PET-OMat-S (machine-learned potential) gives ordered YNi2GeSb0.5As0.5 [Amm2] a polycrystalline transverse sound velocity of 2.312 km/s and a θ_D^el of 300.3 K.
rigid-ion Morse (force field) predicts that scandium magnesium oxide (Sc2MgO4) [R3m] has a C44 of 64.96 GPa, a VRH Poisson's ratio of 0.354, a polycrystalline longitudinal sound velocity of 8.278 km/s, a polycrystalline transverse sound velocity of 3.930 km/s and a θ_D^el of 566.7 K.
WC gives Ti2NbMg intermetallic [P4/mmm] (same cell size and shape as Ti2NbIn) a mean density of states in a window of roughly ±0.2 eV centred on E_F of 1.237 states/eV per atom and a mean Fermi velocity ⟨v_F⟩ of 2.706 10⁵ m/s.
HSE gives zinc blende copper monoxide (uniaxial strain ∥ [110]: -2.4%) (remark: doubtful: the cells may differ in a second way, such as a distortion that only some of them made, so their differences needn't come from the stated change) a frequency of the lowest Γ-point optical mode (negative values denote imaginary frequencies) of 204.4 cm⁻¹.
SOGGA gives Sr2TiGeO6 [Fm-3m] (remark: doubtful) a directionally averaged hole effective mass (harmonic mean) of 1.036 m_e.
vdW-DF-cx predicts that Ti3MoAl2 intermetallic [P-3m1] has a formation enthalpy of -0.4 eV atom⁻¹.
rVV10 predicts that GaSeF [C2/m] has a frequency of the lowest Γ-point optical mode (negative values denote imaginary frequencies) of 53.64 cm⁻¹.
HSE06+D3(BJ) predicts that MgTe (magnesium telluride) [P-3m1] has a theoretical direct band gap of 2.698 eV. Experiment gives MgTe (F-43m) a band gap of 3.6 eV.
ωB97X predicts that GaAl5P3As3 [P3m1] has a theoretical direct band gap of 6.912 eV.
HSE gives palladium boride (PdB) [P4/nmm] a mean atomic volume of 11 Å³/atom.
PET-OMAD-S (machine-learned potential) gives SrMgCdInSn [C2] a mean atomic volume of 27 Å³/atom.
HSE predicts that Ga2AlP2As [Cm] (+0.8% uniaxial strain along [100]) has a theoretical direct band gap of 2.216 eV.
GFN1-xTB (tight binding) gives Sn2Si3Ge3 [Cm] a bulk modulus B of 68 GPa.
SOGGA gives ordered Cs0.5Rb0.5Sr0.5Ca0.5As [Pmm2] (remark: doubtful: it includes the strain energy of another functional's geometry) a ΔE_mix vs. P-4m2 Rb2SrCaAs2 and P-4m2 Cs2SrCaAs2 of 2.235 meV per atom.
DD-r2SCANH predicts that scheelite-type barium tungsten oxide [I4_1/a] ((001) biaxial strain, ε = +3%) has a theoretical electronic band gap of 7.9 eV.
rMS-RPBEl gives Sn3Te5Se [R3] (remark: doubtful: it includes the strain energy of another functional's geometry) a formation enthalpy of -0.1 eV atom⁻¹.
SCAN+rVV10 gives ScBiSb2Te6 [R3m] a directionally averaged hole effective mass (harmonic mean) of 0.189 m_e.
DD-RSH-CAM gives hexagonal zinc monoselenide ((11-20) biaxial strain, ε = +2%) a theoretical electronic band gap of 2.6 eV. Experiment gives unstrained ZnSe (wurtzite, P63mc) a band gap of 2.83 eV (300 K, direct).
PET-MAD-S 1.6 (machine-learned potential) predicts that titanium platinum silicide (TiPtSi) [F-43m] ((110) biaxial strain, ε = +2%) has a total energy per atom referenced to zero strain of 12.53 meV per atom and a mean in-plane stress (negative in compression) of 5.648 GPa.
GGA-PBEsol predicts that WNi3 intermetallic [P6_3/mmc] has a polycrystalline transverse sound velocity of 2.863 km/s and a θ_D^el of 422.7 K.
PET-OMAD-S (machine-learned potential) gives HfPdAgIn intermetallic [F-43m] a bulk modulus B of 133 GPa.
SevenNet-0 (machine-learned potential) gives TaRhNi4 [F-43m] (+1.5% biaxial strain in the (001) plane, other dimensions held) a frequency of the lowest Γ-point optical mode (negative values denote imaginary frequencies) of -34.24 cm⁻¹.
GGA-PBEsol predicts that mercury zinc selenide (HgZn5Se6) [C222] (remark: doubtful) has a static relative permittivity of 12.
GGA-PBEsol predicts that In2GaNAs2 [P3m1] has a theoretical electronic band gap of 0.0 eV.
HSE12 predicts that Sr2HFCl2 [P-4m2] has a theoretical electronic band gap of 6.0 eV.
GGA-PBEsol gives thorium osmium hydride (ThOsH6) [R-3m] (P = 2 GPa) (remark: without LO-TO splitting) a highest optical phonon frequency at Γ of 2062 cm⁻¹.
DD-r2SCANH gives ordered In0.2Al0.8Sb [I-4m2] a theoretical direct band gap of 1.771 eV.
r²SCAN predicts that ordered Mg0.8Zn0.2O [I4/mmm] (P = 3 GPa) has a unit-cell parameter a of 2.963 Å, a unit-cell parameter c of 20.95 Å, a density of 4.381 g cm⁻³, an avg. NN distance r_NN of 2.084 Å, a shortest Zn–X distance (X in the first shell) of 2.095 Å and a maximum first-shell bond length around zinc of 2.125 Å.
GGA-PBEsol predicts that AgCNSe [Pnnm] (remark: without LO-TO splitting) has a highest optical phonon frequency at Γ of 2167 cm⁻¹.
GGA-PBEsol gives Heusler MgNi2In [Fm-3m] (remark: doubtful: two programs disagree under PBEsol) an EPC constant λ of 0.244.
r²SCAN gives Cu2Te2S [C2/m] (+3% biaxial strain in the (001) plane) a frequency of the lowest Γ-point optical mode (negative values denote imaginary frequencies) of 40.18 cm⁻¹.
GGA-PBEsol gives WRu2Ga intermetallic [P4/mmm] a frequency of the lowest Γ-point optical mode (negative values denote imaginary frequencies) of 156.9 cm⁻¹.